Calculated properties

Compound	Symmetry	Case	experiment	Method	Result
Au3Cu3Sn2	Amm2	-1.5% uniaxial strain along [010]	-	PET-OMat-S (machine-learned potential)	energy relative to the unstrained cell 0.567 meV/atom; uniaxial stress, positive in tension -0.667 GPa
Sc2Ge2S5	P-3m1, no. 164	-	-	rev-vdW-DF2	volume 20.7 Å³/atom
PdAuSn8	C222, no. 21	-3% uniaxial strain along [010]	-	revPBE	volume 26.2 Å³/atom
ordered Sn0.75Si0.25O2	R-3, no. 148	+1% biaxial strain in the (0001) plane, other dimensions held	-	optB88-vdW	hole mass (harmonic mean over directions) 2.275 m_e; energy relative to the unstrained cell 3.381 meV/atom; mean in-plane stress, positive in tension 4.860 GPa
CuAlO2	P4/mmm, no. 123	-	-	DFT (LDA)	density of states within about 0.2 eV of the Fermi level 0.248 states/eV per atom; mean Fermi velocity 1.818 10⁵ m/s
TaNb2AsP2	Cm, no. 8	+2% uniaxial strain along [100]	-	DFT-PBE	longest distance from Ta to its first shell of neighbours 2.647 Å; mean transverse strain -0.539 %
BaTiO3	Amm2	-	volume = 12.87 Å³/atom (diffraction)	MACE-MPA-0+D3(BJ) (machine-learned potential)	volume 13.1 Å³/atom
Mn3Fe4AgO12	C2/m, no. 12	-	-	PBE+U	formation energy -1.56 eV/atom